Calculated properties

Compound & Space group & System & lab value & Functional & Remark & Highest-frequency Γ mode without LO–TO splitting [cm⁻¹] \\
\hline
ordered Ca$_{0.5}$Sr$_{0.5}$SnO$_{3}$ & #123 & at a pressure of 4 GPa & - & rigid-ion Morse (force field) & without LO-TO splitting & 870 \\
wurtzite Si$_{0.5}$Ge$_{0.5}$ & - & uniaxial [11-20] strain of +2.4% & Si0.5Ge0.5 (diamond-type random alloy, Fd-3m): highest zone-centre phonon 490 cm⁻¹ (film, 300 K, Raman scattering) & LDA & without LO-TO splitting & 410 \\
ordered CdS$_{0.6}$Se$_{0.4}$ & #160 & biaxially strained by +2% in the (0001) plane & - & r²SCAN & without LO-TO splitting & 285 \\
NbGe & #225 & - & - & LDA & without LO-TO splitting & 271 \\
niobium diselenide & - & 2D sheet, under an in-plane biaxial strain of +2% & - & LDA & without LO-TO splitting & 281 \\
ordered Cd$_{0.5}$Zn$_{0.5}$Se$_{0.5}$Te$_{0.5}$ & #25 & - & - & GGA-PBE & without LO-TO splitting & 173 \\
Li3LaPSb & P3m1 & on the lattice of Li3LaPAs & - & GGA-PBE & without LO-TO splitting & 467 \\
ordered Cd$_{0.5}$Zn$_{0.5}$Te & #160 & biaxially strained by -2% in the (0001) plane & - & GGA-PBE & without LO-TO splitting & 166 \\
Fe$_{2}$CuNi & #166 & - & - & SevenNet-0 (machine-learned potential) & without LO-TO splitting & 263 \\
PbSnPBi & R3m & - & - & PBE+D3(BJ) & without LO-TO splitting & 342 \\
GeSSe & - & 2D sheet, under an in-plane biaxial strain of +1.5% & - & MACE-MPA-0 (machine-learned potential) & without LO-TO splitting & 295 \\
SnPbSe$_{2}$ & #166 & biaxially strained by -3.6% in the (10-10) plane & - & r²SCAN & without LO-TO splitting & 150 \\
GeS2 & - & sheet, -0.8% biaxial strain in its plane & - & GGA-PBEsol & without LO-TO splitting & 470 \\
B1 aluminum nitride & - & - & AlN (F-43m): highest zone-centre phonon 646 cm⁻¹ (film, infrared spectroscopic ellipsometry) & GGA-PBEsol & without LO-TO splitting & 465 \\
MgS & P63mc & - & MgS (Fm-3m): highest zone-centre phonon 240 cm⁻¹ (infrared spectroscopy) & SevenNet-l3i5+D3(BJ) (machine-learned potential) & without LO-TO splitting & 417 \\
Ta3Mo5 & Pmmm & - & - & PET-MAD-S 1.6 (machine-learned potential) & without LO-TO splitting & 220 \\